Crystal  Symmetry  System  observed  Theory  Remark  Result
Mg6PbO8  Fm-3m, #225  -  -  MACE-MPA-0 (machine-learned potential)  -  bulk modulus 120 GPa
Mg3Cd3Se2Te4  P3m1, #156  biaxially strained by +1% in the (0001) plane  -  PBEsol+D3(BJ)  -  theoretical band gap 0.88 eV
C40 tantalum disilicide  -  -  -  DFT (PBEsol)  -  density of states within about 0.2 eV of the Fermi level 0.366 states/eV per atom
HgBe4S5  I-4m2, #119  under uniaxial strain of -3% in the [110] direction  -  DFT (PBEsol)  -  volume 15.8 Å³/atom
AlB5N6  P3m1, #156  biaxially strained by +0.75% in the (0001) plane  -  DD-RSH-CAM  -  theoretical band gap 5.79 eV
BaAl2AuZn  I4mm, #107  -  -  r2SCAN+rVV10  -  volume 22.3 Å³/atom
Sr2MgS3  P-3m1  -  -  PET-MAD-S 1.6 (machine-learned potential)  without LO-TO splitting  top optical phonon 328 cm-1
InSnS3  P-31m, #162  keeping the InGeS3 lattice  -  r2SCAN+D3(BJ)  -  lowest optical phonon at the zone centre (negative if imaginary) 51.14 cm⁻¹
Cd2Zn6S5Se3  P3m1  -  -  optB88-vdW  -  mean electron mass 0.13 m_e
CsP3  I4/mcm, #140  -  -  HSE06 hybrid DFT  -  theoretical smallest direct gap 2.042 eV
LaIrSi3  I4mm  -  volume 18.04 Å³/atom (diffraction)  PET-OMat-S (machine-learned potential)  -  volume 18.3 Å³/atom
NbW5Ta2  I4/mmm, #139  -  -  r2SCAN+SOC  -  volume 16.5 Å³/atom
ordered Sc0.25Al0.75N  Pm, #6  biaxially strained by +1% in the (100) plane  -  GLLB-SC  -  theoretical smallest direct gap 5.801 eV
BaSrCdAs2  Cmc21, #36  keeping the BaSrMgAs2 lattice  -  r2SCAN meta-GGA  doubtful  mean electronic relative permittivity 9.125; long-wavelength refractive index (mean over directions) 3.021
Au2Sn  I4/mmm, #139  -  -  DFT (PBEsol)  doubtful  mean Fermi velocity 10.81 10⁵ m/s
Ag2Ni3As  R-3m, #166  -  -  DFT-LDA  -  volume 12.8 Å³/atom
BaSrPdAl  R3m, #160  -  -  DFT (PBEsol)  -  resistivity times mean free path, ρλ (mean over directions) 19.11 10⁻¹⁶ Ω m²; resistivity times mean free path, ρλ (in the basal plane) 16.59 10⁻¹⁶ Ω m²; resistivity times mean free path, ρλ (along c) 27.50 10⁻¹⁶ Ω m²; Poisson's ratio (Hill average) 0.405; longitudinal speed of sound in a polycrystal 2.451 km/s; transverse speed of sound in a polycrystal 0.979 km/s
ZrCu5Sb  P4/mmm, #123  -  -  HSE06 hybrid DFT  -  theoretical band gap 0.00 eV
TaW3  Immm, #71  biaxially strained by +1% in the (001) plane  -  HSE06 hybrid DFT  -  density of states within about 0.2 eV of the Fermi level 0.292 states/eV per atom; mean Fermi velocity 8.620 10⁵ m/s; energy relative to the unstrained cell 4.465 meV/atom; mean in-plane stress, positive in tension 4.479 GPa
α-tantalum hemicarbide  P-3m1, #164  biaxially strained by +1.6% in the (11-20) plane  -  DFT (PBEsol)  without LO-TO splitting  top optical phonon 667 cm-1
YRuAl  P-6m2, #187  -  -  r2SCAN+SOC  -  volume 19.7 Å³/atom
Pt3Zn2Al  Cmmm, #65  -  -  HSE06 hybrid DFT  without LO-TO splitting  top optical phonon 350 cm-1
VF5  Cc  at 2 GPa  -  DD-r2SCANH  -  theoretical smallest direct gap 7.976 eV
Rb2Li2ThO4  C2/m  -  -  r2SCAN+D4  doubtful  hole mass (harmonic mean over directions) 3.272 m_e